Sr₂FeAuS₄ (space group Pmm2, orthorhombic) / DFT (r2SCAN) / average volume per atom: 25.8 Å^3/atom
Pb₂InGaTe₅ (space group Cmc2₁, orthorhombic) / r2SCAN+rVV10 / total magnetic moment per atom: 0.00 μ_B/atom
Nb8V10Sn5SbH2 (space group Pmmm), (011) surface / DFT (PBEsol) / γ_surf: 1.96 J/m2
Zr₅Pt₃C (space group P6₃/mcm, hexagonal) / DFT (r2SCAN) / bulk modulus K: 172 GPa
Ti8Cu3Te (space group C2/m) / HSE06+D3 / formation energy per atom: -0.19 eV atom⁻¹
YF₃ (space group P6₃/m, hexagonal), spin-restricted / r2SCAN+rVV10 / average volume per atom: 13.1 Å^3/atom; vs experiment: YF3 (Pnma): volume 11.96 Å³/atom (diffraction)
PtVSbS₆ (space group P1̄, triclinic) / r2SCAN+rVV10 / formation energy per atom: -0.57 eV atom⁻¹
Hf₃V₂O₈ (space group P2/c, monoclinic) / hybrid DFT (HSE06) / theoretical band gap E_g: 2.75 eV
Lu₂RuO₅ (space group C2/m, monoclinic) / DFT (r2SCAN) (remark: the magnetic order is undecided) / total magnetic moment per atom: 0.12 μ_B/atom
Mo₂Mn₃Si (space group P6₃/mmc, hexagonal) / r2SCAN+rVV10 / largest atomic magnetic moment: 2.39 μB / volume magnetization μ_0M: 0.00 T / magnitude of the spin polarization at the Fermi level: 0.00 % / energy gain of the FM state over the most stable alternative spin configuration: -45 meV per magnetic atom
MnFeCoSi (space group F-43m) / DFT (r2SCAN) / largest atomic magnetic moment: 2.82 μB / volume magnetization μ_0M: 1.08 T / magnitude of the spin polarization at the Fermi level: 98 % / energy gain of the FM state over the most stable alternative spin configuration: 59 meV per magnetic atom; vs experiment: ordered moment 2.22 μB (polycrystal, for Mn, 295 K, XMCD sum rules), saturation moment per atom 0.925 μB (quaternary Heusler, Y-type (LiMgPdSn))
Sr3Sc3Sb4 (space group C2/m) / DFT (r2SCAN) / density of states at the Fermi level: 0.24 per eV per atom
RuWO₄ (space group I4₁md, tetragonal) / r2SCAN+U / average volume per atom: 10.9 Å^3/atom
Fe₅BeB₂ (space group I4/mcm, tetragonal) / DFT (r2SCAN) / average volume per atom: 9.3 Å^3/atom
Ni₂Pt₇ (space group P3̄1m, trigonal) / DFT (r2SCAN) / elastic shear modulus: 87 GPa / elastic modulus: 234 GPa
Pa₂GeS (space group R3̄m, rhombohedral), compare: elements / DFT (PBEsol) / PBEsol equilibrium volume: 22.07 Å^3/atom / E_f (PBEsol): -1.077 eV atom⁻¹
BaMgMoO₅ (space group P6₃/mmc, hexagonal) / DFT (r2SCAN) / average volume per atom: 15.8 Å^3/atom
SiTeO₅ (space group Pnma, orthorhombic) / r2SCAN+rVV10 / theoretical E_g^dir: 2.67 eV
Li2Mn2(SO4)3 (space group Pbcn) / r2SCAN+U / density ρ: 2.82 g/cm3 / energy relative to competing phases: 9 meV atom⁻¹
Ta₂Mn₃Co (space group R3̄m, rhombohedral), (101̄7) surface / DFT (r2SCAN) / γ_surf: 2.95 J/m2
Ti₂TcO₆ (space group P2/m, monoclinic) / hybrid DFT (HSE06) / theoretical E_g^dir: 2.32 eV
W₉C (space group P1, triclinic) / DFT (r2SCAN) / formation energy per atom: 0.03 eV atom⁻¹
FeOBr (space group Pmmn, orthorhombic), double counting: following, kelvin: 600 / r2SCAN+DMFT at 600 K, paramagnetic / PM-state E_gap (DMFT): 3.3 eV / maximum persistent local magnetic moment along one axis in the paramagnetic state (DMFT): 4.70 μB / maximum DMFT instantaneous local moment √⟨m_z²⟩: 4.73 μB
BaSnMoO6 (space group P312) / DFT (r2SCAN) / average volume per atom: 15.7 Å^3/atom